DFT results

Task: estimate the vdW-DF result for HfSnSi<sub>2</sub>O<sub>8</sub> [P1].
Answer: alloy formation enthalpy from the C2 parent compounds HfSi<sub>3</sub>O<sub>8</sub> and HfSn<sub>3</sub>O<sub>8</sub> 3.076 meV/atom

Q: What does PET-OMat-S (machine-learned potential) give for V<sub>2</sub>SnMoO<sub>8</sub> [Immm]?
A: The shear modulus (VRH average) is 98.70 GPa, the E<sub>VRH</sub> is 255.7 GPa, the maximum zone-centre vibrational frequency of the computational cell is 743.2 cm^-1, the alloy formation enthalpy from the Immm parent compounds V<sub>3</sub>MoO<sub>8</sub> and Sn<sub>3</sub>MoO<sub>8</sub> is 11.98 meV/atom, the ν<sub>VRH</sub> is 0.295 and the isotropic aggregate V<sub>P</sub> is 7.896 km s⁻¹.

Task: estimate the MACE-MPA-0 (machine-learned potential) result for a neutral native Si interstitial in GeSi<sub>2</sub>O<sub>6</sub> [C2] (supercell size: 36 atoms, reference: pure elements).
Answer: formation enthalpy 1.6 eV

Q: What does MACE-MPA-0 (machine-learned potential) give for CdZn3O4 [Amm2]?
A: The heat of formation is -1.4 eV/atom.

Q: What does LDA give for a neutral Ga vacancy in alpha-Ga2O3 [R-3c] (40-atom cell)?
A: The net spin magnetic moment per cell is 3 Bohr magnetons and the highest spin magnetic moment among all atomic sites is 0.329 Bohr magnetons.

Task: estimate the r²SCAN result for the (10-11) face of hexagonal close-packed yttrium (13.6 Å thick layer).
Answer: calculated bandgap 0.0 eV
In the lab, bulk Y (α, P63/mmc) shows a band gap of 0 eV (a metal, no gap).

Q: What does GGA-PBEsol give for a neutral In vacancy in Zr2InC MAX phase [P63/mmc] (32-atom cell, from the pure elements)?
A: The formation enthalpy is 2.7 eV.

Task: estimate the r2SCAN0 result for a neutral S-on-Se antisite defect in CuAlSSe [Cm] (-2.25% biaxial strain in the (11-20) plane of the ordered structure, 36-atom supercell).
Answer: calculated largest eigenvalue gap in the neighborhood of the Fermi level 1.806 eV and calculated occupied-unoccupied gap 1.806 eV

Q: What does r²SCAN give for the (10-10) face of C14 zirconium dialuminide (4.6 Å thick layer)?
A: The workfunction is 3.8 eV.

Task: estimate the HSE03 result for a 2D sheet of ordered In<sub>0.5</sub>Ga<sub>0.5</sub>Te [P6<sub>3</sub>mc] (2 monolayers) (remark: doubtful).
Answer: VBM depth below vacuum 5.2 eV

Q: What does LDA give for Sn2S3Te [R-3m]?
A: The maximum zone-centre vibrational frequency of the computational cell is 294.7 cm^-1.

Task: estimate the GGA-PBE result for a neutral Ga vacancy (next to 8 Ga, 2 Nb and 2 Ta) in TaNbGa6 [C2/m] (24-atom cell).
Answer: DOS near E<sub>F</sub> (about ±0.4 eV) 0.305 states/eV per atom

Task: estimate the LAK result for rutile GeO2 [P42/mnm] (remark: doubtful: it includes the strain energy of another functional's geometry).
Answer: heat of formation -1.9 eV/atom
In experiments on it, the formation enthalpy is -580.2 kJ/mol (crII, 298.15 K).

Task: estimate the r²SCAN result for a neutral Ti-on-Cd antisite in Ti2CdPb [I4/mmm] (32-atom cell, from the pure elements) (remark: doubtful: it includes the strain energy of another functional's geometry).
Answer: formation enthalpy 0.2 eV

Task: estimate the r²SCAN result for the (1 0 0) face of Co<sub>2</sub>HfSi<sub>2</sub> [I4/mmm] (3.7 Å thick layer).
Answer: workfunction 4.7 eV

Task: estimate the PET-OMAD-S (machine-learned potential) result for Se substituting for Te in trigonal Te [P3221] (1 in 27).
Answer: substitutional energy 0.0 eV

Q: What does GGA-PBEsol give for MnCs2H3F3 [Fmm2, #42]?
A: The volume per atom is 19 Å³ per atom.

Q: What does GGA-PBEsol give for Cs2SnBr2I4 [Imm2]?
A: The calculated minimum direct energy gap is 0.214 eV.
As measured, Cs2SnBr2I4 (alloy, Fm-3m) has an optical gap of 1.4 eV (film, UV-vis-NIR absorption edge).

Q: What does r²SCAN give for zinc-blende aluminum antimonide?
A: The effective mass of electrons is 0.33 mₑ.
Experiment gives AlSb (F-43m) an electron mass of 0.39 m_e (300 K).

Q: What does GGA-PBEsol give for a thin (110)-oriented layer of lithium zinc nitride (thickness ~10 Å, In replacing the outermost Li atoms)?
A: The EA is 3.0 eV.

Task: estimate the MACE-MPA-0+D3(BJ) (machine-learned potential) result for YInGa2Al2N6 [P1].
Answer: θ<sub>D</sub>^el 527.9 K

Q: What does PBE+D3(BJ) give for PdZrWS<sub>6</sub> [Cm]?
A: The average spacing between adjacent layers is 5.570 Å.

Task: estimate the SevenNet-0 (machine-learned potential) result for the (11-20) face of ZrNbCN [R3m] (4.8 Å thick layer).
Answer: E<sub>surf</sub> 2.3 J/m²

Q: What does GGA-PBEsol give for the (0 0 1) face of B1 indium nitride (4.7 Å thick layer) (remark: doubtful)?
A: The workfunction is 4.3 eV.

Task: estimate the PBE+D3(BJ) result for a sheet of NbSn3S8 [P-3m1] (2 layers) (remark: doubtful: the cells may differ in a second way, such as a distortion that only some of them made, so their differences needn't come from the stated change).
Answer: DOS near E<sub>F</sub> (about ±0.2 eV) 0.333 states/eV per atom

Task: estimate the LDA result for CuInSnO<sub>4</sub> [Imma].
Answer: volume per atom 12 Å³ per atom

Task: estimate the PBE+D4 result for the (11-20) face of ordered InP<sub>0.5</sub>Sb<sub>0.5</sub> [R-3m] (6.0 Å thick layer).
Answer: DOS near E<sub>F</sub> (about ±0.2 eV) 0.670 states/eV per atom

Task: estimate the GGA-PBEsol result for MgCdZn2S4 [Amm2].
Answer: a-axis length 3.905 Å, b-axis lattice constant 7.794 Å and c-axis length 11.20 Å

Q: What does rigid-ion Morse (force field) give for Ba2SnO4 [I4/mmm]?
A: The volume per atom is 16 Å³ per atom.
As measured, Ba2SnO4 (I4/mmm) has a volume of 16.17 Å³/atom (diffraction).

Q: What does GGA-PBE give for the (11-20) face of TaWC [P3m1] (6.1 Å thick layer)?
A: The DOS near E<sub>F</sub> (about ±0.2 eV) is 0.705 states/eV per atom.

Task: estimate the rVV10 result for a Sb substitutional on S (site 1 of 2) in ordered InSe<sub>0.5</sub>S<sub>0.5</sub> [R3m] (substituted fraction x = 1/8).
Answer: substitutional energy 2.0 eV

Q: What does GGA-PBE give for a neutral Te monovacancy in moncheite (platinum ditelluride) (27 atoms per supercell) (remark: doubtful)?
A: The DOS near E<sub>F</sub> (about ±0.4 eV) is 0.413 states/eV per atom.